DFT results

[r²SCAN] A15 Nb3Sn (Pm-3n), (310) surface: surface energy = 2.09 J/m2
[r2SCAN+rVV10] cadmium thioindate (CdIn2S4) (Fd-3m): formation energy = -0.82 eV/atom
[r2SCAN+rVV10] Rh (Fm-3m): volume = 13.6 Å³/atom [measured: volume = 13.75 Å³/atom (diffraction)]
[r²SCAN] BaPdAl4 (Pmma): magnetic moment = 0.00 μB/atom
[r²SCAN] La3GaTe2 (Fddd): calculated band gap = 0.00 eV
[r2SCAN+rVV10] Ba6AgIn3 (P21/m): density = 5.46 g/cm³, energy above competing phases = 39 meV/atom, cohesive energy = 2.84 eV/atom, states at Fermi level = 0.66 per eV per atom
[r²SCAN] ErCu6Al6 (Immm): shear modulus = 85 GPa, Young's modulus = 209 GPa
[RPBE] (1 3 3)-oriented La2Pd4Zn5 surface (Fmmm): surface energy = 0.82 J/m2